First-principles data

HfWMo2N4 [P2/m, No. 10], pressurized to 4 GPa | revPBE | volume 10.6 Å³ per atom
In2O3 [C2/m, No. 12], (100)-plane biaxial strain: +1% | GGA-PBEsol | volume 13.4 Å³ per atom [measured: unstrained In2O3 (R-3c): volume = 12.61 Å³/atom (diffraction)]
LiBi8InTe14 [P2/m, No. 10], uniaxial strain ∥ [010]: -4.5% | GFN1-xTB (tight binding) | volume 28.5 Å³ per atom
ordered Sb0.5As2.5Ga2 [I-4, No. 82] | r²SCAN | volume 24.9 Å³ per atom